{"formula": "half-Heusler LuPtBi", "sg": "F-43m", "xc": "LAK", "heat of formation [eV per atom]": -0.99}
{"formula": "NbO2", "sg": "I41/amd, no. 141", "xc": "WC", "heat of formation [eV per atom]": -2.74, "expt.": "NbO2 (I41/a): formation enthalpy = -796.2 kJ/mol (298 K)"}
{"formula": "AgCu5Al6", "sg": "Pmmm, no. 47", "xc": "MACE-MPA-0 (machine-learned potential)", "heat of formation [eV per atom]": -0.13}
{"formula": "TiTaGeSi3", "sg": "C222, no. 21", "xc": "r2SCAN meta-GGA", "heat of formation [eV per atom]": -0.43}
{"formula": "rock salt InP", "sg": "Fm-3m, no. 225", "xc": "DFT (PBEsol)", "heat of formation [eV per atom]": -0.02, "expt.": "InP (F-43m): formation enthalpy = -0.39 eV/atom (298 K, thermochemical tables)"}
{"formula": "PSeS", "sg": "C2/m", "xc": "PET-OMat-S+D3(BJ) (machine-learned potential)", "heat of formation [eV per atom]": -0.02}
{"formula": "Sr3VO4", "sg": "Pm-3m, no. 221", "xc": "r2SCAN meta-GGA", "heat of formation [eV per atom]": -2.58}
{"formula": "AgCd2OH3", "sg": "P4/mmm, no. 123", "xc": "MACE-MPA-0 (machine-learned potential)", "heat of formation [eV per atom]": 0.03}
{"formula": "TiNbRuCo", "sg": "P4mm, no. 99", "xc": "DFT (PBE)", "heat of formation [eV per atom]": -0.36}
{"formula": "NaLaHf2O6", "sg": "P4/mmm", "xc": "DFT (PBE)", "heat of formation [eV per atom]": -3.27}
{"formula": "InAlO3", "sg": "Cm, no. 8", "xc": "r2SCAN+rVV10", "remark": "doubtful: it includes the strain energy of another functional's geometry", "heat of formation [eV per atom]": -2.49}
{"formula": "Ta2Nb3N5", "sg": "R-3m", "xc": "PET-MAD-S 1.6 (machine-learned potential)", "heat of formation [eV per atom]": -1.08}